In the lab, YOF (R-3m) shows a band gap of 7.2 eV (powder). Calculations on rhombohedral YOF (R-3m) with HSE06 hybrid DFT yield a calculated E_g^dir of 6.64 eV. With PBE0, we obtain for PbFCl-type strontium fluoroiodide a calculated E_g^dir of 6.16 eV, a mass per unit volume of 4.45 g/cm³ and an E_hull (compound itself excluded from the hull) of -28 meV atom⁻¹. With HSE06 hybrid DFT, we obtain for rhombohedral LiAl(CO3)2 (R-3, #148) a calculated E_g^dir of 7.34 eV. With r2SCANh, we obtain for triclinic In3Hf4Ta3O20 (P-1, #2) a calculated E_g^dir of 4.61 eV, a calculated electronic band gap E_g with SOC included of 4.60 eV, a mass per unit volume of 9.30 g/cm³ and an E_hull (compound itself excluded from the hull) of 50 meV atom⁻¹. With HSEsol, we obtain for LuCuS2 (R-3m) a calculated E_g^dir of 2.87 eV, a mass per unit volume of 7.00 g/cm³ and an E_hull (compound itself excluded from the hull) of 134 meV atom⁻¹. Calculations on cubic Rb3SbS3 (P213, #198) with HSEsol yield a calculated E_g^dir of 3.62 eV, a calculated electronic band gap E_g with SOC included of 3.48 eV, a mass per unit volume of 3.37 g/cm³ and an E_hull (compound itself excluded from the hull) of -88 meV atom⁻¹. Calculations on tetragonal Rb3CdF5 (P4/mmm, #123) with HSE06 hybrid DFT yield a calculated E_g^dir of 6.55 eV. When Si3N4 (c (cubic), Fd-3m) is measured, the band gap is 4.8 eV. Calculations on β-silicon nitride with HSE06 hybrid DFT yield a calculated E_g^dir of 6.00 eV. With HSE06 hybrid DFT, we obtain for Tl2Cd2Hf3S9 (C2/m) a calculated E_g^dir of 1.55 eV. With r2SCANh, we obtain for orthorhombic Lu3TaO7 (C2221, #20) a calculated E_g^dir of 4.94 eV, a mass per unit volume of 9.71 g/cm³ and an E_hull (compound itself excluded from the hull) of 11 meV atom⁻¹. Experimentally, Cs3Bi2Br9 (P-3m1) has an optical gap of 2.58 eV (layered vacancy-ordered triple perovskite, powder, 300 K, diffuse reflectance). With HSE06 hybrid DFT, we obtain for Cs3Bi2Br9 (P-3m1) a calculated E_g^dir of 3.15 eV. With r2SCAN+U, we obtain for tetragonal CsKNi2F6 (P4/mmm, #123) a calculated E_g^dir of 4.91 eV. Calculations on tetragonal Na2Mg2BiSb (P4mm, #99) with HSE06 hybrid DFT yield a calculated E_g^dir of 1.19 eV. Calculations on CsI·2H2O (P4mm) with r2SCAN+rVV10 yield a calculated E_g^dir of 4.73 eV. In the lab, Li2CdSiS4 (Pmn21) shows a band gap of 3.76 eV. In the lab, Li2CdSiS4 (orthorhombic, Pmn21) shows a density of 2.88 g/cm³ (X-ray density). With HSEsol, we obtain for monoclinic Li2CdSiS4 (Pc, #7) a calculated E_g^dir of 4.47 eV, a mass per unit volume of 2.88 g/cm³ and an E_hull (compound itself excluded from the hull) of -31 meV atom⁻¹. With HSE06 hybrid DFT, we obtain for monoclinic BaSrSi2O6 (P21, #4) a calculated E_g^dir of 6.42 eV. Calculations on rhombohedral Li2HfTeO6 (R3, #146) with r2SCANh yield a calculated E_g^dir of 5.39 eV, a mass per unit volume of 6.57 g/cm³ and an E_hull (compound itself excluded from the hull) of -13 meV atom⁻¹. Calculations on orthorhombic Sr2NbO3N (Aem2, #39) with r2SCANh yield a calculated E_g^dir of 2.33 eV, a mass per unit volume of 5.30 g/cm³ and an E_hull (compound itself excluded from the hull) of -20 meV atom⁻¹. Calculations on monoclinic YAc3Te6 (P21/m, #11) with HSE06 hybrid DFT yield a calculated E_g^dir of 0.84 eV. Calculations on tetragonal SiN2H2 (I-42d, #122) with r2SCAN meta-GGA yield a calculated E_g^dir of 5.32 eV. With HSEsol, we obtain for cubic Rb2GeBr6 (Fm-3m, #225) a calculated E_g^dir of 1.79 eV and a mass per unit volume of 4.21 g/cm³. When NiWO4 (P2/c) is measured, the smallest direct gap is 3.0 eV (nanostructure, UV-Vis-NIR absorbance). Calculations on NiWO4 (I41md) with r2SCAN+U yield a calculated E_g^dir of 2.80 eV. Calculations on BeB2O4 (I-4) with r2SCAN meta-GGA yield a calculated E_g^dir of 7.93 eV. Calculations on orthorhombic Ca2ZnAs2 (Cmc21, #36) with HSE06 hybrid DFT yield a calculated E_g^dir of 1.64 eV. Calculations on monoclinic Lu4B2O9 (P21/c, #14) with HSE06 hybrid DFT yield a calculated E_g^dir of 6.61 eV, a mass per unit volume of 8.43 g/cm³ and an E_hull (compound itself excluded from the hull) of 30 meV atom⁻¹. Calculations on chalcopyrite ZnGeSb2 (I-42d) with HSE06 hybrid DFT yield a calculated E_g^dir of 0.51 eV. With HSE06 hybrid DFT, we obtain for Zn(ClO4)2 (R-3) a calculated E_g^dir of 7.29 eV. With HSE06 hybrid DFT, we obtain for Li2Mg(CO3)2 (C2/m) a calculated E_g^dir of 6.79 eV. As measured, AgSbS2 (C2/c) has a band gap of 1.7 eV (miargyrite). With HSE06 hybrid DFT, we obtain for monoclinic silver antimony sulfide (C2/c, #15) a calculated E_g^dir of 2.18 eV. Calculations on SnHPO3 (Cc) with HSE06 hybrid DFT yield a calculated E_g^dir of 4.64 eV. In the lab, K2S (Fm-3m) shows a density of 1.81 g/cm³ (fluorite, pycnometric). Calculations on cubic dipotassium sulfide (K2S) (Fm-3m, #225) with HSEsol yield a calculated E_g^dir of 3.52 eV, a mass per unit volume of 1.86 g/cm³ and an E_hull (compound itself excluded from the hull) of -180 meV atom⁻¹. With HSE06 hybrid DFT, we obtain for trigonal Na2BaW2O8 (P-3, #147) a calculated E_g^dir of 6.37 eV.